In2HfO5 (Cmcm)
functional: r2SCAN
shear modulus μ: 55 GPa
Young's modulus: 148 GPa

Ba3Ca2Si2N6 (C2/c), pH: 7
functional: a Pourbaix diagram (r2SCAN, with tabulated energies of ions and oxides)
Pourbaix decomposition energy at pH 7 and 1.23 V: 3.65 eV/atom
fraction of non-O, non-H atoms dissolved or released as gas at pH 7 and 1.23 V: 100 %
volume ratio of oxygen-containing solid products to the parent phase at pH 7 and 1.23 V: 0.0

Ga3AlO6 (P-1)
functional: r2SCAN
shear modulus μ: 88 GPa
Young's modulus: 228 GPa

AgMn6As7O24 (P21/m), neutral missing oxygen atom, O-rich
functional: r2SCAN+U
E_f: 2.0 eV

Th2Ir4Ga3 (Cmce)
functional: r2SCAN
intrinsic resistivity at 300 K: 80 μΩ-cm

BeCdGe2As4 (I-4)
functional: r2SCAN
compression modulus: 68 GPa

La3YO6 (Ia-3)
functional: r2SCAN
theoretical energy band gap: 3.5 eV

lithium cyanide(011) surface (Pnma)
functional: r2SCAN
specific surface energy: 0.2 J/m2